* VSe4 (space group C2/c): LDA volume 21 Å³/atom
* BiGaAl2Sb4 (space group P-4m2): PET-OMat-S (machine-learned potential) lowest optical phonon at the zone centre (negative if imaginary) 16.56 cm⁻¹
* ZrTiN2 (space group R-3m), -3.6% uniaxial strain along [11-20]: PBE lattice constant a 3.127 Å, lattice constant c 15.49 Å, density 6.488 g/cm³, mean distance to the nearest neighbour 2.165 Å, shortest distance from N to its first shell of neighbours 2.136 Å, longest distance from N to its first shell of neighbours 2.273 Å
* SrPbZrOsO6 (space group I-4): MACE-MPA-0 (machine-learned potential) volume 14 Å³/atom
* BaSnO2 (space group P4mm): LDA bulk modulus 73 GPa
* CaPbC2O6 (space group R-3): AM05 electron effective mass 1.20 m_e
* Mo3ReS8, freestanding sheet, +1% in-plane biaxial strain: PET-OMat-S (machine-learned potential) energy relative to the unstrained cell 2.672 meV/atom, mean in-plane stress, positive in tension 1.417 N/m
* ZrTiCo2Sb2 (space group P-4m2): r²SCAN calculated smallest direct gap 1.263 eV
* LaBiGa2O6 (space group P-3m1): vdW-DF2 electron effective mass 0.58 m_e
* Fe3Ni (space group Pm-3m), keeping the Fe3Pd lattice: SevenNet-l3i5 (machine-learned potential) shear modulus (Hill average) 37.81 GPa, Young's modulus (Hill average) 99.11 GPa, elastic constant C11 112.8 GPa, elastic constant C12 74.51 GPa, elastic constant C44 59.41 GPa, Poisson's ratio (Hill average) 0.311
* Ti2Zr2MoC5 (space group R3m), -1.5% biaxial strain in the (0001) plane: MACE-MPA-0 (machine-learned potential) volume 11 Å³/atom
* CSe2 (space group Ima2): PBEsol calculated band gap 1.1 eV
* LaRu3Si2 (space group P6/mmm), +2% (10-10) biaxial strain: PBEsol lattice constant c 3.645 Å, density 8.273 g/cm³, mean distance to the nearest neighbour 2.559 Å, shortest distance from La to its first shell of neighbours 3.191 Å, longest distance from La to its first shell of neighbours 3.645 Å, strain normal to the (10-10) plane -1.859 % [experiment: unstrained LaRu3Si2 (P6/mmm): a = 5.676, c = 3.558 Å (powder XRD at room temperature)]
* PbSi5C6 (space group P3m1): PBE+D3(BJ) calculated band gap 0.3 eV
* TiCrCo4 (space group F-43m), -1.5% (001) biaxial strain: PW91 magnetic moment 1.3 μB/atom
* NbP (niobium phosphide) (space group I41md): PET-MAD-S 1.6 (machine-learned potential) volume 16 Å³/atom
* Al2CoCu (space group P4/mmm), keeping the Ti2CoCu lattice: WC density of states within about 0.2 eV of the Fermi level 0.395 states/eV per atom, mean Fermi velocity 5.484 10⁵ m/s, spin polarisation near the Fermi level -0.60 %, largest spin moment on one atom 0.497 μB
* Os2MgZn4Ga (space group R-3m): RPBE volume 15 Å³/atom
* ZrO2 (space group P42/nmc), -3% biaxial strain in the (110) plane: PBE lowest optical phonon at the zone centre (negative if imaginary) 122.7 cm⁻¹, mean electronic relative permittivity 5.568, long-wavelength refractive index (mean over directions) 2.360 [experiment: ZrO2 (tetragonal, P42/nmc): refractive index = 2.05 (film, visible region, approximate); unstrained ZrO2 (tetragonal, P42/nmc): electronic permittivity = 4.9 (average over directions)]
* ZnSe (space group P63mc), on the lattice of ZnS: LDA elastic constant C33 208.6 GPa, elastic constant C44 19.65 GPa, Poisson's ratio (Hill average) 0.418, longitudinal speed of sound in a polycrystal 5.108 km/s, transverse speed of sound in a polycrystal 1.916 km/s, elastic Debye temperature 243.8 K [experiment: unstrained ZnSe (F-43m): longitudinal speed of sound = 4.27 km/s (298 K), transverse speed of sound = 2.46 km/s, Debye temperature = 273 K; unstrained ZnSe (zinc blende, F-43m): Poisson's ratio = 0.28]
* Nd2Zn3Tl3 (space group Pmmm): PBE density of states within about 0.2 eV of the Fermi level 1.280 states/eV per atom, spin polarisation near the Fermi level 40.57 %, largest spin moment on one atom 3.178 μB
* bcc cobalt: r²SCAN magnetic moment 1.9 μB/atom [experiment: saturation moment per atom = 1.41 μB (bcc)]
* HfZrN2 (space group P-6m2), +1% [1-100] uniaxial strain: LAK (remark: doubtful) mean Fermi velocity 4.617 10⁵ m/s
* Hf2TiGeO8 (space group P2), uniaxially strained by +1.5% along [001], zero transverse strain: PBEsol (remark: doubtful) electron effective mass 1.17 m_e
* CsMn2P2 (space group I4/mmm), -1.5% (110) biaxial strain: PBE lattice constant a 3.797 Å, lattice constant c 14.57 Å, density 4.817 g/cm³, mean distance to the nearest neighbour 2.531 Å, shortest distance from Mn to its first shell of neighbours 2.268 Å, longest distance from Mn to its first shell of neighbours 2.268 Å [experiment: unstrained CsMn2P2 (I4/mmm): a = 4.074, c = 14.12 Å (10 K, X-ray powder diffraction)]
* MgZnSn2O6 (space group Pm), +0.5% uniaxial strain along [010]: PBE calculated band gap 0.5 eV
* cubic lanthanum aluminate: MACE-MPA-0+D3(BJ) (machine-learned potential) lowest optical phonon at the zone centre (negative if imaginary) 139.3 cm⁻¹
* Ca3In2P4 (space group Pnnm): PBEsol formation energy -0.8 eV/atom
* RuCoPdSi6 (space group P3m1): PBE volume 15 Å³/atom
* MgZn6O7 (space group C2/m), keeping the CdZn6O7 lattice: HSE06 calculated band gap 2.5 eV
* β-magnesium silicide: PET-OMat-S (machine-learned potential) volume 22 Å³/atom [experiment: volume = 21.22 Å³/atom (diffraction)]
* VWO5 (space group I4mm): SevenNet-0 (machine-learned potential) volume 18 Å³/atom